Computed values

cubic CaF2, +2% (001) biaxial strain by GW (G0W0@PBE) -> calculated Eg^dir 10.55 eV; vs experiment: unstrained CaF2 (fluorite, Fm-3m): smallest direct gap = 11.7 eV (single crystal, Γ15-Γ1 interband transition, above exciton peak, reflection spectra)
MgZnO2 (P3m1, no. 156) by GW (G0W0@PBE) -> calculated Eg^dir 3.452 eV; vs experiment: MgZnO2 (alloy, P63mc): band gap = 4.5 eV (film)
Cd2SSe (P4/mmm, no. 123), uniaxial strain ε = +1.6% along [001] by HSEsol -> calculated Eg^dir 1.420 eV
SiO2 (Imma, no. 74), +0.8% (100) biaxial strain by revPBE+D3(BJ) -> calculated Eg^dir 5.473 eV; vs experiment: unstrained SiO2 (P42/mnm): optical gap = 8.75 eV (single crystal, 290 K, optical absorption threshold)
α-Si3N4 (P31c, no. 159) by LDA -> calculated Eg^dir 4.563 eV; vs experiment: optical gap = 5.6 eV (powder, diffuse reflectance edge)
InGaPAs (P3m1), +2.25% uniaxial strain along [0001], other dimensions held by HSE06@PBE -> calculated Eg^dir 0.836 eV
CdZn4Te5 (I-4m2, no. 119) by HSE06 -> calculated Eg^dir 1.800 eV
SnTi2O6 (C222, no. 21) by PBE -> calculated Eg^dir 3.429 eV